formula, symmetry, system, theory, remark, result, measured
Hf3Mn2Pd, P4/mmm, +2% biaxial strain in the (110) plane, DFT-r2SCAN, -, unit-cell edge length a 3.194 Å; lattice constant c 9.791 Å; calculated density 12.51 g cm⁻³; ⟨dNN⟩ 2.698 Å; shortest Hf nearest-neighbour distance 2.641 Å; longest Hf bond length in the first coordination shell 3.194 Å, -
TaP, Cmcm, -2% biaxial strain in the (001) plane, DFT-r2SCAN, -, unit-cell edge length a 3.127 Å; b-axis length 8.739 Å; lattice constant c 4.369 Å; calculated density 11.79 g cm⁻³; ⟨dNN⟩ 2.448 Å; shortest P nearest-neighbour distance 2.448 Å, "unstrained TaP (tetragonal, I41md): density 11.15 g/cm³ (theoretical density)"
tetragonal BaTiO3, P4mm, -1.2% uniaxial strain along [110], DFT-PBEsol, -, unit-cell edge length a 3.938 Å; lattice constant c 4.065 Å; calculated density 6.143 g cm⁻³; ⟨dNN⟩ 2.082 Å; shortest Ti nearest-neighbour distance 1.845 Å; average transverse strain 0.413 %, "unstrained BaTiO3 (P4mm): density 6 g/cm³ (300 K); unstrained BaTiO3 (tetragonal perovskite type, P4mm): a = 3.989, c = 4.029 Å"
Ru2Co3Si10, R-3m, at 5 GPa, DFT-r2SCAN, -, unit-cell edge length a 3.729 Å; lattice constant c 48.94 Å; calculated density 5.576 g cm⁻³; ⟨dNN⟩ 2.307 Å; shortest Co nearest-neighbour distance 2.228 Å; longest Co bond length in the first coordination shell 2.300 Å, -
Sr2SnO4, P21/c, -0.8% uniaxial strain along [010], DFT-r2SCAN, -, unit-cell edge length a 6.110 Å; b-axis length 7.423 Å; lattice constant c 11.23 Å; calculated density 5.153 g cm⁻³; ⟨dNN⟩ 2.100 Å; shortest O nearest-neighbour distance 1.933 Å, -
C6H12Se2, P-1, at 0.5 GPa, HSE06+D3, -, unit-cell edge length a 4.463 Å; b-axis length 9.492 Å; lattice constant c 10.79 Å; calculated density 1.966 g cm⁻³; ⟨dNN⟩ 1.185 Å; shortest C nearest-neighbour distance 1.088 Å, -
NaCa2Ga4, Immm, -, DFT-r2SCAN, -, unit-cell edge length a 3.939 Å; b-axis length 4.385 Å; lattice constant c 19.22 Å; calculated density 3.821 g cm⁻³; ⟨dNN⟩ 2.787 Å; shortest Ca nearest-neighbour distance 3.097 Å, -
Ca3Mn2N4, C2/m, spins ferromagnetic, DFT-PBEsol, -, unit-cell edge length a 10.88 Å; b-axis length 3.290 Å; calculated density 4.111 g cm⁻³; ⟨dNN⟩ 1.993 Å; angle between the a and c axes of the conventional cell 128.1 deg, -
C6H6In2F2O4, P-1, at 1 GPa, HSE06+D3, -, unit-cell edge length a 5.204 Å; b-axis length 5.209 Å; lattice constant c 8.056 Å; calculated density 3.233 g cm⁻³; ⟨dNN⟩ 1.226 Å, -
Mg4Sn3S7, Imm2, at 1 GPa, DFT-HSE06, -, unit-cell edge length a 3.785 Å; b-axis length 5.521 Å; lattice constant c 27.57 Å; calculated density 3.907 g cm⁻³; ⟨dNN⟩ 2.620 Å; shortest Mg nearest-neighbour distance 2.531 Å, -
Fe2Co2Ni5, C2/m, -, DFT-PBEsol, -, unit-cell edge length a 10.52 Å; b-axis length 3.436 Å; lattice constant c 5.542 Å; calculated density 9.134 g cm⁻³; ⟨dNN⟩ 2.447 Å; angle between the a and c axes of the conventional cell 108.3 deg, -
Zr2Pt3S5Se5, P3m1, -, r2SCAN+D3(BJ), -, unit-cell edge length a 3.669 Å; lattice constant c 27.89 Å; calculated density 6.757 g cm⁻³; ⟨dNN⟩ 2.511 Å, -
Ga2BNP2, Cm, -, DFT-r2SCAN, -, unit-cell edge length a 11.24 Å; b-axis length 3.408 Å; lattice constant c 4.889 Å; calculated density 4.417 g cm⁻³; ⟨dNN⟩ 1.866 Å; angle between the a and c axes of the conventional cell 114.8 deg, -
WRuIr2O8, Cmm2, -, DFT-r2SCAN, -, unit-cell edge length a 6.451 Å; b-axis length 6.559 Å; lattice constant c 6.203 Å; calculated density 10.09 g cm⁻³; ⟨dNN⟩ 1.952 Å; shortest Ru nearest-neighbour distance 1.964 Å, -
Ti3Co2PtSi3, Cm, +2% uniaxial strain along [001], DFT-r2SCAN, -, unit-cell edge length a 13.06 Å; b-axis length 3.830 Å; lattice constant c 5.468 Å; calculated density 6.700 g cm⁻³; ⟨dNN⟩ 2.359 Å; shortest Pt nearest-neighbour distance 2.451 Å, -
CaCdPH, P63mc, -, DFT-HSE06, -, unit-cell edge length a 4.249 Å; lattice constant c 9.813 Å; calculated density 3.994 g cm⁻³; ⟨dNN⟩ 2.208 Å; shortest P nearest-neighbour distance 2.578 Å; longest P bond length in the first coordination shell 2.578 Å, -
HgZn4S2Te3, Cm, -2.25% biaxial strain in the (001) plane, DFT-HSE06, -, unit-cell edge length a 13.58 Å; b-axis length 4.120 Å; lattice constant c 10.30 Å; calculated density 5.897 g cm⁻³; ⟨dNN⟩ 2.444 Å; shortest Te nearest-neighbour distance 2.611 Å, -
HfTaSi2C4, P3m1, -, DFT-r2SCAN, -, unit-cell edge length a 3.272 Å; lattice constant c 10.93 Å; calculated density 7.598 g cm⁻³; ⟨dNN⟩ 1.968 Å, -
InAl2Sb3, Imm2, -, DFT-r2SCAN, -, unit-cell edge length a 4.457 Å; b-axis length 13.36 Å; lattice constant c 6.303 Å; calculated density 4.726 g cm⁻³; ⟨dNN⟩ 2.697 Å; shortest Sb nearest-neighbour distance 2.672 Å, -
HfTi4N, C2/c, +2.4% biaxial strain in the (010) plane, DFT-r2SCAN, -, unit-cell edge length a 13.59 Å; b-axis length 5.113 Å; lattice constant c 5.823 Å; calculated density 6.535 g cm⁻³; ⟨dNN⟩ 2.225 Å; shortest Hf nearest-neighbour distance 2.946 Å, -
Mg2Zn4Se5Te, Cm, -1% biaxial strain in the (100) plane, DFT-HSE06, -, unit-cell edge length a 21.62 Å; b-axis length 4.103 Å; lattice constant c 7.095 Å; calculated density 4.645 g cm⁻³; ⟨dNN⟩ 2.496 Å; shortest Mg nearest-neighbour distance 2.533 Å, -
B2S2O9, C2, at 6 GPa, HSE06+D3, -, unit-cell edge length a 7.698 Å; b-axis length 4.053 Å; lattice constant c 7.975 Å; calculated density 3.086 g cm⁻³; ⟨dNN⟩ 1.428 Å; shortest S nearest-neighbour distance 1.386 Å, "B2S2O9 (C2): a = 7.76, b = 4.166, c = 8.613 Å (quoted from Logemann and Wickleder, on the paper's own axes)"
TiNbMn4, P-3m1, -, DFT-PBEsol, -, unit-cell edge length a 4.717 Å; lattice constant c 7.753 Å; calculated density 8.015 g cm⁻³; ⟨dNN⟩ 2.456 Å, -
Ti4CuNi, P4/mmm, at 4 GPa, DFT-r2SCAN, -, unit-cell edge length a 2.939 Å; lattice constant c 10.03 Å; calculated density 6.012 g cm⁻³; ⟨dNN⟩ 2.620 Å; shortest Ni nearest-neighbour distance 2.578 Å; longest Ni bond length in the first coordination shell 2.578 Å, -
LaF3, P63/mmc, -, DFT-HSE06, -, unit-cell edge length a 4.157 Å; lattice constant c 7.342 Å; calculated density 5.920 g cm⁻³; ⟨dNN⟩ 2.409 Å, "a = 4.148, c = 7.354 Å (tysonite, hexagonal); LaF3 (hexagonal, P-3c1): density 5.94 g/cm³"
β-Li3TaO4, -, -, DFT-r2SCAN, -, unit-cell edge length a 8.481 Å; b-axis length 8.486 Å; lattice constant c 9.278 Å; calculated density 5.938 g cm⁻³; ⟨dNN⟩ 1.978 Å; angle between the a and c axes of the conventional cell 117.1 deg, "a = 8.508, b = 8.516, c = 9.338 Å (diffraction, on the paper's own axes)"
AlAu3O6, C2/m, +1% uniaxial strain along [010], DFT-HSE06, doubtful: two programs disagree under PBEsol, unit-cell edge length a 9.047 Å, -
C31H16Br2N9, P-1, at 3 GPa, r2SCAN+D3(BJ), -, unit-cell edge length a 7.520 Å; b-axis length 12.07 Å; lattice constant c 13.84 Å; calculated density 1.887 g cm⁻³; ⟨dNN⟩ 1.187 Å; shortest H nearest-neighbour distance 1.071 Å, "C31H16Br2N9 (P-1): a = 8.036, b = 13.04, c = 14.207 Å (single crystal, 293 K, single-crystal X-ray diffraction, on the paper's own axes)"
Ti2Tl3, Fdd2, -, DFT-r2SCAN, -, unit-cell edge length a 10.77 Å; b-axis length 14.43 Å; lattice constant c 5.531 Å; calculated density 10.95 g cm⁻³; ⟨dNN⟩ 2.919 Å; shortest Tl nearest-neighbour distance 2.909 Å, -
Al2Te3, I41md, -, DFT-HSE06, -, unit-cell edge length a 7.735 Å; lattice constant c 11.98 Å; calculated density 4.049 g cm⁻³; ⟨dNN⟩ 2.601 Å; shortest Al nearest-neighbour distance 2.576 Å; longest Al bond length in the first coordination shell 2.672 Å, Al2Te3 (defect wurtzite): density 4.5 g/cm³
C20H18, C2, -, HSE06+D3, -, unit-cell edge length a 11.96 Å; b-axis length 4.568 Å; lattice constant c 13.36 Å; calculated density 1.261 g cm⁻³; ⟨dNN⟩ 1.116 Å; angle between the a and c axes of the conventional cell 111.2 deg, "a = 12.057, b = 4.742, c = 13.08 Å (single crystal, 130 K, single-crystal X-ray diffraction, on the paper's own axes)"
In5GaSe6, Cm, -1% biaxial strain in the (001) plane, HSE06+D3, -, unit-cell edge length a 20.51 Å; b-axis length 3.938 Å; lattice constant c 8.880 Å; calculated density 5.360 g cm⁻³; ⟨dNN⟩ 2.582 Å; shortest Se nearest-neighbour distance 2.452 Å, -